First-principles data

1. cubic MgTa [Pm-3m]: DFT-PBE (remark: doubtful: the cell is unstable against strain in DFT) single-crystal elastic constant C11 74.54 GPa, single-crystal elastic constant C12 124.6 GPa, single-crystal elastic constant C44 86.21 GPa
2. CsCl-type RuTa: PET-OMat-S (machine-learned potential) (remark: doubtful: the cell is unstable against strain in DFT) single-crystal elastic constant C11 218.1 GPa, single-crystal elastic constant C12 262.6 GPa, single-crystal elastic constant C44 59.56 GPa
3. tetragonal IrNiRuTi [P4mm]: PET-OMat-S (machine-learned potential) single-crystal elastic constant C11 177.8 GPa, single-crystal elastic constant C12 246.5 GPa, single-crystal elastic constant C13 215.8 GPa, single-crystal elastic constant C33 304.8 GPa, single-crystal elastic constant C44 98.12 GPa
4. rock-salt CrN [Fm-3m]: DFT (LDA) (remark: not the ground state) single-crystal elastic constant C11 615.3 GPa, single-crystal elastic constant C12 179.4 GPa, single-crystal elastic constant C44 69.66 GPa, Voigt-Reuss-Hill Poisson ratio ν_VRH 0.345, polycrystalline longitudinal elastic wave velocity vl 8.335 km/s, speed of sound (shear waves, polycrystal) 4.055 km/s [measured: CrN (Fm-3m): C11 540 GPa (film, X-ray diffraction strain analysis of a polycrystalline coating), Poisson's ratio 0.22 (film)]
5. trigonal PtPdSe2 [P-3m1]: SevenNet-0 (machine-learned potential) single-crystal elastic constant C11 126.8 GPa, single-crystal elastic constant C12 133.2 GPa, single-crystal elastic constant C13 101.4 GPa, single-crystal elastic constant C33 171.8 GPa, single-crystal elastic constant C44 -0.62 GPa
6. tetragonal TaSiGe2 [P-4m2]: PET-OMAD-S (machine-learned potential) single-crystal elastic constant C11 85.36 GPa, single-crystal elastic constant C12 49.11 GPa, single-crystal elastic constant C13 84.03 GPa, single-crystal elastic constant C33 144.7 GPa, single-crystal elastic constant C44 -1.86 GPa
7. rhombohedral Al2Cu3Co3 [R-3m]: PET-OMat-S (machine-learned potential) single-crystal elastic constant C11 266.1 GPa, single-crystal elastic constant C12 103.6 GPa, single-crystal elastic constant C13 73.53 GPa, single-crystal elastic constant C33 317.2 GPa, single-crystal elastic constant C44 36.54 GPa
8. LuCuAsI [P3m1]: PET-OMat-S+D3(BJ) (machine-learned potential) single-crystal elastic constant C11 55.25 GPa, single-crystal elastic constant C12 52.36 GPa, single-crystal elastic constant C13 30.36 GPa, single-crystal elastic constant C33 57.54 GPa, single-crystal elastic constant C44 -36.82 GPa
9. tetragonal BiScO2S [I4mm]: MACE-MPA-0+D3(BJ) (machine-learned potential) single-crystal elastic constant C11 208.0 GPa, single-crystal elastic constant C12 69.57 GPa, single-crystal elastic constant C13 40.79 GPa, single-crystal elastic constant C33 152.1 GPa, single-crystal elastic constant C44 -16.82 GPa
10. rhombohedral Zn4CdAu2Ir [R-3m]: MACE-MPA-0 (machine-learned potential) single-crystal elastic constant C11 159.1 GPa, single-crystal elastic constant C12 99.96 GPa, single-crystal elastic constant C13 63.29 GPa, single-crystal elastic constant C33 159.9 GPa, single-crystal elastic constant C44 8.74 GPa
11. hexagonal ZrBaTe3 [P6_3/mmc]: MACE-MPA-0 (machine-learned potential) single-crystal elastic constant C11 62.57 GPa, single-crystal elastic constant C12 30.23 GPa, single-crystal elastic constant C13 19.55 GPa, single-crystal elastic constant C33 54.49 GPa, single-crystal elastic constant C44 -6.19 GPa
12. trigonal AgHg2F3 [P-3m1]: SevenNet-0 (machine-learned potential) single-crystal elastic constant C11 41.42 GPa, single-crystal elastic constant C12 44.02 GPa, single-crystal elastic constant C13 58.96 GPa, single-crystal elastic constant C33 144.9 GPa, single-crystal elastic constant C44 4.46 GPa